First-principles data

Al8YLa7O24 (Pm-3m) by HSE06 (on a learned potential's structures, which DFT didn't relax again where its forces were small, with any size correction from that potential's own relaxations, and in HSE06's lattice) (remark: here with no correction for the supercell's size) -> activation energy for oxygen migration in all three dimensions by the vacancy mechanism, calculated with HSE06 0.64 eV
Bi8GdGe7SbTe19 (Cm) by r2SCAN+rVV10 -> ΔHf -0.23 eV atom⁻¹
HfTl2O3 (Pnma) by r2SCAN -> calculated electronic band gap 1.78 eV
Au5La (P6/mmm) by r2SCAN -> shear modulus 26 GPa, elastic modulus 74 GPa
Al2GaIr4KGe (P4/nmm) by r2SCAN+rVV10 -> cell volume per atom 16.8 Å^3/atom
Os4ErHo (P63mc) by r2SCAN+rVV10 -> cell volume per atom 17.4 Å^3/atom
YNaBr4 (P2/c) by r2SCAN -> ΔHf -2.03 eV atom⁻¹
aluminum orthoborate (C2/c) by r2SCAN -> cell volume per atom 7.5 Å^3/atom [experiment: AlBO3 (R-3c): volume 7.91 Å³/atom (diffraction)]
In2Ru4Ta3 (I4/mmm) by r2SCAN -> ΔHf -0.31 eV atom⁻¹
Ba3Na2H4SBr2 (I4/mmm) by HSEsol -> net spin moment 0.00 Bohr magnetons per atom
MnLiS2 (C2/m), (101) facet by r2SCAN -> surface energy γ 0.45 J/m²
ordered Mg0.5Zn0.5O (Pna21) by r2SCAN+rVV10 -> bulk modulus B 139 GPa
TaSc3C4 (Pm-3m) by r2SCAN -> cell volume per atom 12.0 Å^3/atom
Mg3BaGeN4 (I4/m) by r2SCAN -> electronic dielectric permittivity εel (r2SCAN meta-GGA) 5.29
LiTiTa3N5 (C2/m) by r2SCAN -> bulk modulus B 285 GPa
GaZnSrO (P4/nmm) by r2SCAN -> calculated electronic band gap 0.00 eV
Ca2C3H3IBr3 (P-3) by r2SCAN -> cell volume per atom 21.9 Å^3/atom
Ba5As3 (P63/mcm), (0001) facet by r2SCAN -> r2SCAN energy change on adsorption of NH3 without dissociation -0.59 eV
TaZrAlSr3O9 (P3m1) by HSE06 -> calculated electronic band gap 4.86 eV
B9C3N8 (R-3m) by mBJ -> calculated TB-mBJ direct–fundamental bandgap difference ΔEg 0.19 eV
RbSiF5 (P212121) by r2SCAN+rVV10 -> cell volume per atom 14.0 Å^3/atom
Y5CSe4 (I4/m) by r2SCAN -> mass density 5.67 g/cm3, energy above the lowest-energy combination of other phases 29 meV/atom, atomization energy per atom 5.61 eV atom⁻¹, density of states at the Fermi level 0.43 per eV per atom
Zr2MgN (P63/mmc) by r2SCAN -> bulk modulus B 106 GPa
V2SiO4 (Imma) by r2SCAN -> cell volume per atom 10.1 Å^3/atom
La2N3H3 (P-1) by r2SCAN -> bulk modulus B 58 GPa
C40 NbSi2 (P6222), (11-22) surface by r2SCAN -> E_vac − EF 4.48 eV [experiment: NbSi2 (P6222): work function 4.34 eV]
CuBF6 (C2/m) by HSE06 -> calculated electronic band gap 2.75 eV
TaNb2O6 (P21/c) by r2SCAN -> mass density 7.30 g/cm3, energy above the lowest-energy combination of other phases 38 meV/atom, atomization energy per atom 7.02 eV atom⁻¹
BiSrBaCs3O6 (C2) by G0W0@r2SCAN -> calculated Eg^QP (G₀W₀) 3.42 eV
NiHg2Ag2F18 (P-3) by r2SCAN+rVV10 -> ΔHf -1.24 eV atom⁻¹
Ti2HfCN2 (Immm) by r2SCAN -> mass density 8.28 g/cm3, energy above the lowest-energy combination of other phases 49 meV/atom, atomization energy per atom 7.13 eV atom⁻¹, density of states at the Fermi level 0.32 per eV per atom
PdNaCsTe2 (Imm2) by r2SCAN+rVV10 -> mass density 5.02 g/cm3, atomization energy per atom 3.06 eV atom⁻¹